First-principles data

Lu3Si2F (space group P-4m2, #115) was studied in HSEsol, where its calculated energy band gap equals 0.0 eV.
Within PBEsol, LaFe2P2 (lanthanum iron phosphide) (space group I4/mmm, #139) is found to have a density of states within about 0.2 eV of the Fermi energy of 0.747 states/eV per atom.
zinc-blende SiGe (space group F-43m) was studied in r2SCAN, where its calculated smallest direct gap equals 2.058 eV.
ordered In0.5Ga0.5S (space group I222, #23) was studied in PBEsol, where its volume equals 22 Å3/atom.
L12 Pt3Zn was studied in PBE, where its density of states within about 0.4 eV of the Fermi energy equals 0.802 states/eV per atom.
Ga4Te2SeS (space group P3m1) was studied in LDA, where its volume equals 26 Å3/atom.
tetragonal PTO was studied in rev-vdW-DF2 (remark: doubtful), where its electron effective mass equals 0.81 mₑ.
Sn3PtS5Se3 (space group Pm, #6) was studied in PBE+D3(BJ), where its ΔHf equals -0.4 eV/atom.
SnOS (space group P-4m2, #115) (fixed ZrOS cell) was studied in GW (G₀W₀@PBEsol), where its calculated smallest direct gap equals 1.231 eV.
ordered CoGe0.5Si0.5 (space group P21, #4) (+1.2% uniaxial deformation along [001]) was studied in r2SCAN, where its strain energy equals 1.152 meV atom⁻¹ and its uniaxial stress (tension positive) equals 2.722 GPa.
Within MACE-MPA-0 (machine-learned potential), Mn3Fe2O5 (manganese iron oxide) (space group R-3m, #166) is found to have a volume of 11 Å3/atom.
CdHgZn2S4 (cadmium mercury zinc sulfide) (space group P3m1, #156) (+3% (0001) biaxial strain) was studied in PBEsol+D3(BJ), where its electron effective mass equals 0.11 mₑ.
Within PW91, TaAs2 (space group C2/m) (+0.8% biaxial strain in the (010) plane) is found to have a strain energy of 2.265 meV atom⁻¹ and a ⟨σ∥⟩ (tension positive) of 2.452 GPa.
Mg2SSe (space group P4/mmm) (+0.75% uniaxial strain along [110]) was studied in PBE (remark: without LO-TO splitting), where its top zone-centre optical mode equals 271 cm^-1.
NdPt5 (space group P6/mmm) (+2% uniaxial strain along [0001], other dimensions held) was studied in PBE, where its net spin moment equals 0.5 μB per atom.
Within PBEsol, PbCdSSe (space group R3m, #160) is found to have a mh* (harmonic average over directions) of 0.468 mₑ.
Within PBEsol, ordered Sc0.5Al0.5N (space group P-6m2, #187) (fixed InAlN2 cell) is found to have a wavenumber of the lowest-lying optical phonon at the Brillouin zone centre (negative if imaginary) of -286.1 cm^-1.
InAlPAs (space group R3m) was studied in PBEsol, where its ΔHf equals -0.3 eV/atom.
Within LDA, TiSSe (space group P-3m1, #164) (remark: doubtful: it includes the strain energy of another functional's geometry) is found to have a ΔHf of -1.2 eV/atom.
Within PBEsol, the Li-Pt-Cd compound LiPt6Cd (space group P4/mmm, #123) is found to have a density of states within about 0.2 eV of the Fermi energy of 0.714 states/eV per atom.
GeSb2S4 (space group R3m) (+1% uniaxial strain along [0001]) was studied in LDA, where its volume equals 22 Å3/atom.
Within PBE+D3, wurtzite zinc sulphide (starting from the wurtzite structure) is found to have an energy relative to the P63mc (form 1) phase of 1.90 meV atom⁻¹.
the Ag-In compound AgIn (space group R-3m, #166) was studied in r2SCAN, where its lattice parameter a equals 3.210 Å, its length of lattice vector c equals 13.94 Å, its density ρ equals 8.916 g cm⁻³ and its mean nearest-neighbour distance equals 2.972 Å.
Within PBEsol, a nanosheet of ordered Mo0.25W0.75Se2 (strained +3% along both in-plane axes) is found to have a calculated smallest direct gap of 1.313 eV.
Pb2ZrTiO6 (space group P4/mmm) was studied in PBE (remark: doubtful: the differences between the cells may be largely numerical noise or rounding), where its electron effective mass equals 0.80 mₑ.
Within r2SCAN, antimony (space group P6/mmm, #191) is found to have a density of states within about 0.2 eV of the Fermi energy of 0.534 states/eV per atom and an average Fermi velocity of 15.64 10⁵ m/s.
B2 cesium iodide was studied in SevenNet-0 (machine-learned potential), where its volume equals 52 Å3/atom. Measurements on it find a volume of 47.62 Å³/atom (diffraction).
Within LDA, ordered GaP0.5As0.5 (space group Pmn21, #31) (+2% (001) biaxial strain) is found to have a strain energy of 6.670 meV atom⁻¹ and a ⟨σ∥⟩ (tension positive) of 2.521 GPa.
Within SevenNet-l3i5 (machine-learned potential), ThO2 (space group Fm-3m) (+2% biaxial strain in the (001) plane) is found to have a strain energy of 14.24 meV atom⁻¹ and a ⟨σ∥⟩ (tension positive) of 7.558 GPa.
Within LDA, ordered Hf0.25Ti0.75O2 (space group P2/m, #10) (-0.5% (100) biaxial strain) (remark: doubtful) is found to have an electron effective mass of 0.92 mₑ.
Nb4S3Se4Te (space group P3m1, #156) was studied in r2SCAN+D3(BJ), where its ΔHf equals -1.0 eV/atom.
Sr2CsAsCl2 (space group P-6m2, #187) was studied in PW91, where its incompressibility equals 23 GPa.